Computed values

We ran r2SCAN+U on Rb₂AuPuO₆ in I4/mmm and found that its highest spin moment in any atom-centred sphere is 1.03 μ_B.
We ran r²SCAN on Sc₂ZrFeCu₂Al₃ in Amm2 and found that its highest spin moment in any atom-centred sphere is 2.20 μ_B.
When CoAl₂Cr₃S₈ in R3m is calculated with r²SCAN, the highest spin moment in any atom-centred sphere is 2.77 μ_B.
When Sr₂HfNbO₆ in P4/mmm is calculated with r²SCAN, the highest spin moment in any atom-centred sphere is 0.30 μ_B.
We ran r²SCAN on CrTh₂N₃ in Immm and found that its highest spin moment in any atom-centred sphere is 2.22 μ_B.
When GdMnGe in Pnma is calculated with r²SCAN, the highest spin moment in any atom-centred sphere is 7.26 μ_B and the energy difference E_non-AM − EAM between the most stable non-altermagnetic and altermagnetic orders is -33 meV per magnetic atom.
We ran r²SCAN on MnFeN₂ in R3m and found that its highest spin moment in any atom-centred sphere is 3.03 μ_B.
We ran r²SCAN on Hf₆MnP₂ in P6̄2m and found that its highest spin moment in any atom-centred sphere is 2.36 μ_B.
We ran r²SCAN on NpIn3 in Pm-3m and found that its highest spin moment in any atom-centred sphere is 3.84 μ_B. In the lab, it shows an ordered moment of 1.5 μB (for Np, 4 K, Mössbauer spectroscopy).
We ran r²SCAN on Cr₃CP in Cmcm and found that its highest spin moment in any atom-centred sphere is 2.25 μ_B.
When Rb₂LiYbCl₆ in Fm3̄m is calculated with r2SCAN+rVV10, the highest spin moment in any atom-centred sphere is 0.89 μ_B.
We ran r²SCAN on Cr2NiRh2 in C2/m and found that its highest spin moment in any atom-centred sphere is 2.67 μ_B.
When UNi2Al3 in P6/mmm is calculated with r²SCAN, the highest spin moment in any atom-centred sphere is 2.18 μ_B.
When Co₂MnIn in P4/mmm is calculated with r²SCAN, the highest spin moment in any atom-centred sphere is 3.35 μ_B.
We ran r²SCAN on Y₅Fe₂Bi in I4/mcm and found that its highest spin moment in any atom-centred sphere is 2.66 μ_B and its energy difference E_non-AM − EAM between the most stable non-altermagnetic and altermagnetic orders is -104 meV per magnetic atom.
When CeRhGe in Pnma is calculated with r²SCAN, the highest spin moment in any atom-centred sphere is 0.79 μ_B and the energy difference E_non-AM − EAM between the most stable non-altermagnetic and altermagnetic orders is -1.0 meV per magnetic atom.
When BaCo₃(P₂O₇)₂ in P2₁/c is calculated with r2SCAN+U, the highest spin moment in any atom-centred sphere is 2.64 μ_B, the avg. spin splitting (VBM − 1 eV to VBM) is 0.016 eV, the mean spin splitting ⟨ΔEs⟩ of the empty bands (lowest 1 eV) is 0.003 eV and the energy difference E_non-AM − EAM between the most stable non-altermagnetic and altermagnetic orders is 0.8 meV per magnetic atom.
When Mn₂VSe₃ in P2₁/m is calculated with r2SCAN+rVV10, the highest spin moment in any atom-centred sphere is 3.97 μ_B.
We ran r2SCAN+U on Hg₂NiTeO₆ in R3̄ and found that its highest spin moment in any atom-centred sphere is 1.73 μ_B.
We ran r²SCAN on V₃Ir₄Zn in P4/mmm and found that its highest spin moment in any atom-centred sphere is 0.77 μ_B.
We ran r²SCAN on NaGdGe₂O₆ in C2/c and found that its highest spin moment in any atom-centred sphere is 6.82 μ_B.
When K2NiF4 in I4/mmm is calculated with r2SCAN+U, the highest spin moment in any atom-centred sphere is 1.73 μ_B. Experimentally, it has an ordered moment of 2 μB (K2NiF4 type, for Ni).
When Ti₈Nb₂CrSb₅ in I422 is calculated with r²SCAN, the highest spin moment in any atom-centred sphere is 2.62 μ_B.
When Eu2Au3In4 in P-62m is calculated with r²SCAN, the highest spin moment in any atom-centred sphere is 6.89 μ_B.